r2SCAN+D3(BJ) gives the (10-10) facet of KRhTe2 (P-3m1) (14.1 Å film) an electron affinity of 3.72 eV.
rVV10 gives a nanosheet of Hf3S4Se2 (P31m) (4 layers) an ionization energy of 6.12 eV.
DFT-LDA gives P substituting for Se (site 3 of 4) in TaMo3S4Se4 (P1) (1 in 8) (remark: doubtful: it includes the strain energy of another functional's geometry) a substitution energy of 1.27 eV.
optB88-vdW gives the (100) facet of Ni2CuIn (I4/mmm) (5.8 Å film) a work function of 4.44 eV.
PET-OMat-S (machine-learned potential) gives Ga substituting for Hg in Hg2As3Br (C2/c) (1 in 12) a substitution energy of -0.44 eV.
HSE06 hybrid DFT predicts that a neutral Ti-on-Hf antisite in Hf2TiSi2 (P4/mbm) (30-atom cell, from the pure elements) (remark: doubtful: it includes the strain energy of another functional's geometry) has a defect formation energy of 0.26 eV.
rev-vdW-DF2 predicts that Sr2PtCu3As4 (P-4m2) has a density of states within about 0.4 eV of the Fermi level of 0.395 states/eV per atom.
r2SCAN+SOC gives Heusler ScCu2Ga (Fm-3m) a volume of 14.4 Å³/atom. In the lab, ScCu2Ga (Fm-3m) shows a volume of 14.59 Å³/atom (diffraction).